Task: estimate the DFT-PBEsol result for TaCu6Al5 (space group Cmmm) ((001) plane strained biaxially by +0.8%).
Answer: near-Fermi-level density of states (DOS, window half-width ≈ 0.4 eV) 0.397 states/eV per atom, elastic strain energy 0.520 meV/atom and mean in-plane stress (negative in compression) 0.587 GPa

Task: estimate the PET-OMat-S (machine-learned potential) result for ordered BaZn3.5Cd0.5 (space group P-4m2) (remark: doubtful: it relaxed to a cell whose proportions differ from the given one's by over 8%).
Answer: modulus of rigidity (Hill average) 13.47 GPa, aggregate Young's modulus Y (VRH) 36.13 GPa, C11 53.80 GPa, C12 29.64 GPa, C13 31.15 GPa and C33 50.11 GPa

Q: What does SevenNet-0 (machine-learned potential) give for alpha-zirconium (space group P6_3/mmc)?
A: The V/N is 23 Å³ per atom.
When it is measured, the volume is 23.28 Å³/atom (diffraction).

Task: estimate the DFT-HSE06 result for Fe2CoNi4 (space group Imm2) (fixed Fe2PtNi4 cell).
Answer: near-Fermi-level density of states (DOS, window half-width ≈ 0.2 eV) 0.322 states/eV per atom, spin polarization near the Fermi level -41.30 % and maximum spin magnetic moment on a single atom 3.359 Bohr magnetons

Task: estimate the DFT-PBEsol result for La4SbS7 (space group P-4m2).
Answer: V/N 23 Å³ per atom

Q: What does DFT-PBEsol give for NbCu2CoAl2 (space group Pmma)?
A: The V/N is 13 Å³ per atom.

Q: What does EAM (force field) give for ordered W0.0625Mo0.9375 (space group Pm-3m)?
A: The polycrystalline P-wave velocity is 6.374 km s⁻¹, the aggregate shear-wave velocity V_S is 3.416 km s⁻¹ and the Debye characteristic temperature from elastic data is 454.0 K.

Task: estimate the DFT-r2SCAN result for VAlF5 (space group Immm).
Answer: total magnetic moment per atom 0.4 μB/atom

Q: What does DFT-PBEsol give for MnAg2Ga (space group P4/mmm) (fixed MnCu2Ga cell)?
A: The total magnetic moment per atom is 0.0 μB/atom.

Task: estimate the DFT (LDA) result for MnRh2Cd4 (space group P4/mmm).
Answer: total magnetic moment per atom 0.0 μB/atom

Task: estimate the HLE17 result for COTe (space group R3m).
Answer: calculated minimum vertical band gap 3.401 eV

Q: What does DFT (LDA) give for SrNiPdSi (space group P-3m1)?
A: The calculated bandgap energy is 0.0 eV.